Within r²SCAN, InIr<sub>2</sub>Sc (space group Fm-3m) (remark: doubtful: differences from other cells or methods may come from unequal k-meshes, smearings or other settings) is found to have a G<sub>VRH</sub> of 73.74 GPa, a Hill Young's modulus E<sub>H</sub> of 196.2 GPa, an elastic tensor component C<sub>11</sub> of 243.1 GPa and an elastic tensor component C<sub>12</sub> of 168.2 GPa. zinc telluride (space group F-43m) ([110]–[001] shear strain: +1.5%) was studied in WC, where its ΔE vs. the undeformed cell equals 0.636 meV per atom and its shear stress equals 0.482 GPa. Within PET-OMat-S+D3(BJ) (machine-learned potential), AlHg<sub>2</sub>AgSe<sub>3</sub>S (space group Cm) is found to have a G<sub>VRH</sub> of 14.71 GPa, a Hill Young's modulus E<sub>H</sub> of 40.15 GPa, a ν<sub>VRH</sub> of 0.365, a polycrystalline longitudinal elastic wave velocity v<sub>l</sub> of 3.270 km s⁻¹, a transverse wave speed c<sub>T</sub> in a polycrystalline solid of 1.507 km s⁻¹ and a θ<sub>D</sub> from elastic constants of 171.1 K. ZnMnBaF<sub>6</sub> (space group P312) was studied in TPSS, where its largest local spin magnetic moment μ<sub>spin</sub> equals 4.544 Bohr magnetons. Within PBEsol, Rh<sub>3</sub>Au (space group P-6m2) is found to have a volume per atom of 14.5 Å³ per atom. Zn<sub>4</sub>SnTe<sub>2</sub>Se<sub>3</sub> (space group Cm) was studied in HLE16 (remark: doubtful), where its conduction-band effective mass equals 0.48 m0. PbGeAs<sub>2</sub> (space group I-42d) was studied in PBEsol (remark: doubtful: differences from other cells or methods may come from unequal k-meshes, smearings or other settings), where its wavenumber of the lowest-lying optical phonon at the Brillouin zone centre (negative if imaginary) equals 29.98 cm-1. Within BEEF-vdW, Bi<sub>3</sub>Sr<sub>2</sub> (space group C2/m) is found to have a volume per atom of 37.4 Å³ per atom. Measurements on Bi3Sr2 (Pnna) find a volume of 35.03 Å³/atom (diffraction). B<sub>3</sub>N<sub>2</sub>P (space group I-4m2) (under uniaxial strain of +4.5% in the [100] direction) was studied in GFN1-xTB (tight binding), where its wavenumber of the lowest-lying optical phonon at the Brillouin zone centre (negative if imaginary) equals 324.4 cm-1. Within MACE-MPA-0 (machine-learned potential), Sc<sub>3</sub>LaSe<sub>4</sub>O<sub>4</sub> (space group C2) is found to have a G<sub>VRH</sub> of 38.27 GPa, a Hill Young's modulus E<sub>H</sub> of 101.5 GPa, a max. Γ phonon freq. (computed cell) of 512.1 cm-1, a ν<sub>VRH</sub> of 0.326, a polycrystalline longitudinal elastic wave velocity v<sub>l</sub> of 5.276 km s⁻¹ and a transverse wave speed c<sub>T</sub> in a polycrystalline solid of 2.683 km s⁻¹. ScZrZn (space group P4/nmm) (on the lattice of ScZrAl) was studied in r²SCAN, where its product of resistivity and electron mean free path along the c direction equals 24.23 10⁻¹⁶ Ω m². RhSrGe<sub>2</sub>Si (space group I4mm) was studied in r²SCAN, where its ab-plane electron-phonon resistivity at 300 K equals 28.32 micro-ohm cm, its phonon-limited resistivity along the c axis at 300 K equals 20.70 micro-ohm cm, its dimensionless electron–phonon coupling λ<sub>el</sub>-ph equals 0.466 and its electron mean free path (EMFP) at 300 K equals 7.686 nm. Within HSE06, VHfCN (space group I-4m2) is found to have a calculated bandgap of 0.00 eV. Within PBEsol, ZnAg<sub>2</sub>SiS<sub>4</sub> (space group Pc) (under uniaxial strain of -1% in the [001] direction) (remark: without LO-TO splitting) is found to have a highest phonon wavenumber at q = 0 (without LO–TO splitting) of 508 cm-1. Within HSE06, RhMo<sub>2</sub>Nb (space group Ama2) is found to have a ΔH<sub>f</sub> of -0.12 eV atom⁻¹. delafossite silver indium oxide (under uniaxial strain of -1.2% in the [1-100] direction) was studied in PET-OMat-S (machine-learned potential) (remark: without LO-TO splitting), where its highest phonon wavenumber at q = 0 (without LO–TO splitting) equals 564 cm-1. Experiment gives unstrained AgInO2 (3-layer polytype, R-3m) a highest zone-centre phonon of 614 cm⁻¹ (powder, Raman).